First-principles data

r2SCAN+U predicts that Dy2NiReO6 (dysprosium nickel rhenium oxide) (P2_1/c) (remark: 4f moments left out) has a net magnetization of 0.10 μB per atom.
r2SCAN+U with independent particles and r2SCAN+U's gap predicts that Cu3ZnV4O14 (P1) has a variation of the optical absorption onset with polarisation of 0.09 eV, an independent-particle electronic dielectric constant of 4.99, an α(589 nm) of 0.00 per μm and a maximum theoretical power conversion efficiency (PCE) of a solar absorber layer 30 nm thick of 4.74 %.
r2SCAN gives K5NbO5 (potassium niobium oxide) (Pbcm) a net magnetization of 0.00 μB per atom.
r2SCAN+U, with HSE06's ε∞ predicts that In3MoO7 (indium molybdenum oxide) (P2_1) has a highest zone-centre phonon wavenumber with the longitudinal-optical (LO) correction of 907 cm-1 and a highest principal index of refraction of 2.31.
r2SCAN+rVV10 gives intermetallic BaPd2Sn (Pmmn) a calculated Eg of 0.00 eV.
G0W0 from r2SCAN predicts that BaAgGa (P213) (start: r²SCAN) has a hot-electron lifetime at 2 eV (G0W0) of 4.1 fs, a λ_IMFP of electrons at an energy of 2 eV (G0W0) of 1.5 nm, a G0W0 quasiparticle lifetime of holes 2 eV below the Fermi level of 2.5 fs, a hot-hole inelastic mean free path λh at 2 eV from one-shot GW of 1.0 nm and a λ_IMFP of electrons at an energy of 5 eV (G0W0) of 0.4 nm.
r2SCAN gives Hg2CdTe3 (mercury cadmium telluride) (Cc) an average volume per atom of 35.4 Å³/atom.
r2SCAN predicts that V8GaC4 (C2/m) has a calculated Eg of 0.00 eV.
r2SCAN gives Ba2OTe (P4/nmm) an average volume per atom of 32.4 Å³/atom. Measurements on it find a volume of 31.49 Å³/atom (200 K, diffraction).
r2SCAN predicts that a (110)-oriented Nb2SbO6F surface (Imma) has a valence band maximum below the vacuum level of 7.20 eV.
r2SCAN gives a (112)-oriented intermetallic SrPtIn surface (Pnma) a surface energy σ of 0.81 J/m^2.
HSE06 gives BiScO4 (bismuth scandium oxide) (Cmmm) a calculated direct gap Eg^dir of 1.93 eV, a density ρ of 6.91 g/cm^3 and an energy relative to the most stable decomposition products of 50 meV per atom.